We ran HSE06 on a neutral missing Ca atom (V_{Ca}) (next to 9 Ca and 3 Mg) in Ca5 Mg1 in P-62m (simulation box of 36 atoms) and found that its density of states N(E) averaged over approximately EF ± 0.4 eV is 0.824 states/eV per atom. We ran vdW-DF-C09 on a (10-10)-oriented surface of La1 P2 Y1 in R-3m (10.6-Å-thick slab) (remark: doubtful: it includes the strain energy of another functional's geometry) and found that its E_surf is 1.91 J m⁻². When the (10-10) surface of MnCuGa in P-62m (8.1 Å film) is calculated with r2SCAN+rVV10 (remark: doubtful: it includes the strain energy of another functional's geometry), the E_surf is 1.59 J m⁻². When neutral Co on the Ir site (Co_{Ir}) in Al3 Co1 Ir2 in P4/mmm (simulation box of 24 atoms) is calculated with r2SCAN-L, the density of states N(E) averaged over approximately EF ± 0.4 eV is 0.253 states/eV per atom, the spin polarization P close to the Fermi level is 32.84 %, the net spin magnetic moment per cell is 1.683 Bohr magnetons and the highest spin magnetic moment among all atomic sites is 0.576 Bohr magnetons. When Al1 Hf3 In1 Ti3 in Pmm2 is calculated with MS-PBEl, the density of states N(E) averaged over approximately EF ± 0.4 eV is 0.956 states/eV per atom. When a (11-20)-oriented surface of Hg1 Mg1 S2 in R-3m (5.9-Å-thick slab) is calculated with r2SCAN, the E_surf is 0.39 J m⁻². When Cu1 Gd1 O2 in P63/mmc is calculated with r2SCAN, the highest spin magnetic moment among all atomic sites is 6.739 Bohr magnetons. When Hg3 Te4 Zn1 in P-43m is calculated with r2SCAN, the volume is 33.7 Å3/atom. We ran r2SCAN on the (100) surface of Fe4Pt3Pd2 in C2/m (8.0 Å film) and found that its E_surf is 2.05 J m⁻². We ran HISS on a (101)-oriented surface of cristobalite-type germanium dioxide in P41212 (4.1-Å-thick slab) and found that its calculated electronic band gap is 6.54 eV. Measurements on bulk GeO2 (rutile, P42/mnm) find a band gap of 4.68 eV (10 K, optical absorption). When Te incorporated on the I sublattice (Te_{I}) (next to 2 Cd) in Cd1 I4 Zn1 in P-4m2 (1 out of 16) is calculated with LDA (remark: doubtful: it includes the strain energy of another functional's geometry), the substitution energy is 2.08 eV. When Cs2 Ga2 O1 P2 in C2/m is calculated with r2SCAN, the crystal density is 4.561 g cm⁻³, the average nearest-neighbour interatomic distance is 2.415 angstrom, the unit-cell parameter a is 12.12 angstrom, the lattice parameter b is 3.984 angstrom, the lattice parameter c is 8.447 angstrom and the β (conventional cell) is 120.4 °. We ran r2SCAN+SOC on Ir incorporated on the Pt sublattice (Ir_{Pt}) (next to 3 Pt and 3 Te) in mitrofanovite Pt3Te4 (1 out of 12) (remark: doubtful: it includes the strain energy of another functional's geometry) and found that its substitution energy is 0.79 eV. When a neutral missing Si atom (V_{Si}) (site 3 of 3) in C5 Nb1 Si3 W1 in P3m1 (40-atom supercell, referenced to the pure elements) is calculated with BEEF-vdW (remark: doubtful: it includes the strain energy of another functional's geometry), the formation enthalpy is 5.44 eV. We ran r2SCAN on a (0001)-oriented surface of Ba1 Mo3 Te3 in P63/m (4.6-Å-thick slab) and found that its calculated electronic band gap is 1.13 eV. We ran r2SCAN on the (100) surface of YRh3P in I4mm (5.9 Å film) and found that its WF is 4.20 eV. We ran HSEsol+SOC on a (100)-oriented surface of Al1 Ga1 Sb2 in Pmn21 (13.0-Å-thick slab) and found that its calculated electronic band gap is 1.13 eV. We ran HSE06 on Al1 Ga2 Sb3 in P31m and found that its calculated largest energy gap near the Fermi level is 0.780 eV and its calculated gap between the highest occupied and lowest unoccupied levels is 0.780 eV. We ran LDA on Tl2InN3O6 in C2 and found that its conduction-band effective mass is 1.02 m0. When the (001) surface of Rh2AsSb in P21/c (8.7 Å film) is calculated with EV93, the WF is 4.14 eV. When Cd incorporated on the Ag sublattice (Cd_{Ag}) in Ag1 Au1 Rh1 Y1 in Pmmm (1 out of 8) is calculated with r2SCAN, the density of states N(E) averaged over approximately EF ± 0.4 eV is 0.299 states/eV per atom. When beta-Mn3Al9Si is calculated with r2SCAN, the ΔHf is -0.25 eV/atom. We ran HSE06+D3(BJ) on the neutral Se self-interstitial (Se_{i}) in S1 Se1 Sn1 in P63mc (simulation box of 24 atoms) and found that its calculated largest energy gap near the Fermi level is 0.642 eV and its calculated gap between the highest occupied and lowest unoccupied levels is 0.000 eV. Experiment gives S1 Se1 Sn1 (alloy, P-3m1) a band gap of 1.59 eV (nanostructure, diffuse reflectance). When a (001)-oriented surface of Ag3 Au2 Pd2 in C2/m (12.5-Å-thick slab) is calculated with HSE06, the calculated electronic band gap is 0.00 eV.